Calculations on Pb3Sc4O9 in R3 with PBEsol yield a density of 7.131 g/cm³, a mean distance to the nearest neighbour of 2.150 Å, a lattice constant a of 5.701 Å, a lattice constant c of 23.46 Å and a mean distance from the Pb site to its first shell of neighbours of 2.609 Å.

Calculations on tetragonal NbSe5V in P4/nmm with r2SCAN yield a density of 4.475 g/cm³, a mean distance to the nearest neighbour of 2.276 Å, a lattice constant a of 8.638 Å, a lattice constant c of 5.358 Å and a mean distance from the Se site to its first shell of neighbours of 2.272 Å.

With HSE06+D3, we obtain for Xe in P63/mmc a density of 3.035 g/cm³, a mean distance to the nearest neighbour of 4.662 Å, a lattice constant a of 4.662 Å, a lattice constant c of 7.633 Å and a shortest distance from Xe to another atom of 4.662 Å. Experimentally, Xe (P63/mmc) has a = 4.34 Å (film, 26 K). Experimentally, Xe (fcc, Fm-3m) has a density of 3.78 g/cm³.

With PBEsol, we obtain for cubic BPd3Yb in Pm-3m a density of 11.25 g/cm³.